At the rev-vdW-DF2 level, PSn (space group No. 164) shows a K0 of 42 GPa.

According to MACE-MPA-0 (machine-learned potential), MgPb2S3 (space group No. 139) has a K0 of 33 GPa.

According to rSCAN, Bi2MgPb (space group No. 123) has a calculated band gap Eg of 0.00 eV.

According to HSE06 hybrid DFT, chalcopyrite As2SnZn (+1.5% biaxial strain in the (001) plane) has a calculated minimum direct band gap of 0.531 eV, a strain energy per atom of 3.146 meV/atom and an average in-plane stress (tensile positive) of 1.343 GPa. In experiments on unstrained As2SnZn (I-42d), the band gap is 0.7 eV (polycrystal, thermal gap from Arrhenius slope of high-temperature conductivity).

At the r2SCAN+D3(BJ) level, montroydite (HgO) (space group Pnma) (-2.4% uniaxial strain along [010]) shows a cell parameter a of 6.717 Å, a b-axis lattice constant of 5.360 Å, a unit-cell parameter c of 3.558 Å, a ρ of 11.23 g/cm3, an average nearest-neighbor distance ⟨dNN⟩ of 2.060 Å and a distance from oxygen to the closest atom in its first coordination shell of 2.060 Å. Experiment gives HgO (Pnma) a = 6.613, b = 5.521, c = 3.522 Å (diffraction, on the paper's own axes). Experiment gives unstrained HgO (montroydite, orthorhombic, Pnma) a density of 11.1 g/cm³ (277 K).

According to TASK, Al5PSb4 (space group I-4) (remark: doubtful) has an electron band mass of 0.33 m_e.

At the DFT-LDA level, Au2Pb (space group No. 227) (-1% biaxial strain in the (001) plane) shows a lowest Γ-point phonon frequency excluding acoustic modes (imaginary reported as negative) of -31.97 cm⁻¹.

According to PET-OMAD-S (machine-learned potential), Ba2HgP2 (space group No. 36) has a mean atomic volume of 29.6 Å³/atom.

At the HISS level, CoGeZr (space group No. 62) (+2% uniaxial strain along [010]) shows a calculated band gap Eg of 0.00 eV.

At the DFT (PBEsol) level, SSe3Sn5Te (space group No. 160) (at 3 GPa) shows a cell parameter a of 4.164 Å, a unit-cell parameter c of 50.66 Å, a ρ of 6.484 g/cm3, an average nearest-neighbor distance ⟨dNN⟩ of 2.916 Å, a distance from selenium to the closest atom in its first coordination shell of 2.926 Å and a longest Se–neighbour distance in the first coordination sphere of 2.933 Å.

At the r2SCAN meta-GGA level, Al2In3N3Sb2 (space group No. 44) shows a formation enthalpy of -0.12 eV/atom.

According to HSEsol, La2MnZnAs2S2 (space group P-4m2) (-0.5% biaxial strain in the (100) plane) has a maximum atom-resolved spin moment of 4.222 μB.

According to r2SCAN meta-GGA, Nb5Ta2 (space group No. 139) (-2% biaxial strain in the (001) plane) has a cell parameter a of 3.235 Å, a unit-cell parameter c of 23.66 Å, a ρ of 11.09 g/cm3, an average nearest-neighbor distance ⟨dNN⟩ of 2.838 Å, a distance from niobium to the closest atom in its first coordination shell of 2.833 Å and a longest Nb–neighbour distance in the first coordination sphere of 2.846 Å.

At the r2SCAN+rVV10 level, MoSeTe (space group P3m1) shows a C44 of 9.05 GPa and a Poisson's ratio (Voigt–Reuss–Hill average) of 0.248.

According to r2SCAN meta-GGA, AuCl4K5 (space group No. 12) has a direction-averaged hole mass mh (harmonic mean) of 2.137 m_e.

At the r2SCAN meta-GGA level, N2OTi2 (space group No. 164) shows a mean atomic volume of 9.9 Å³/atom.